Compound; Space group; Method; Remark; Result; measured
metacinnabar (HgS); -; r2SCAN+rVV10; -; mean atomic volume 25.6 Å³ per atom; volume = 25.05 Å³/atom (diffraction)
MgVFe4Si2; P4/mmm; PBEsol, Reuss's bound at 300 K; -; Reuss lower bound on the bulk modulus at T = 300 K from GGA-PBEsol 217.7 GPa; -
MgCoGe; P4/nmm, No. 129; r2SCAN meta-GGA; the magnetic order is undecided; net spin moment 0.00 μB per atom; -
CsBr4Cl; Cmcm, No. 63; r2SCAN meta-GGA; -; electronic contribution to the dielectric constant from r2SCAN 3.90; -
Cs2TiO2F2; Cm, No. 8; HSE06 hybrid DFT; -; theoretical E_g 4.28 eV; -
Li2Th(CN2)3; R-3c, No. 167; r2SCAN meta-GGA; -; mean atomic volume 13.1 Å³ per atom; -
Sb2O2ICl; P-1, No. 2; an independent-particle absorption spectrum (r2SCAN, shifted to HSE06's gap); -; "photon energy at α = 1 × 10⁴ cm⁻¹ 2.96 eV; high-frequency dielectric constant ε_∞ in the independent-particle approximation 4.50; V-number 10.9; polarization anisotropy of the absorption onset 0.80 eV; 350 nm birefringence 0.669; 350 nm refractive index 2.51"; -
alpha-KNO3; Pnma, No. 62; r2SCAN, of the electrons alone, at long wavelengths; -; "real part of the refractive index 1.442; refractive index anisotropy (Δn) 0.162"; refractive index = 1.335 (at 589 nm, lower of two listed indices), size of the birefringence = 0.172 (niter, single crystal, at 589 nm)